Simulation summary

## rock-salt NaBr (Fm-3m)
r2SCAN+D4 results
enthalpy of formation: -1.8 eV/atom
lab value: formation enthalpy = -361 kJ/mol, or -1.871 eV/atom (compiled standard enthalpy)